According to PET-OMat-S (machine-learned potential), NaH (Fm-3m) (-1.2% uniaxial strain along [001]) has a volume of 14.0 Å³/atom. As measured, unstrained NaH (Fm-3m) has a volume of 14.53 Å³/atom (diffraction).

At the PET-OMat-S+D3(BJ) (machine-learned potential) level, SSe2Zn3 (P3m1, trigonal) (uniaxial [1-100] strain of -0.5%) shows a volume of 21.5 Å³/atom.

At the SCAN level, L12 Al3Zr shows a volume of 16.9 Å³/atom. Measurements on Al3Zr (I4/mmm) find a volume of 17.26 Å³/atom (diffraction).

At the r2SCAN level, Al4As6GaIn (C222, orthorhombic) ((001) in-plane biaxial strain of +1.2%) shows a volume of 24.0 Å³/atom.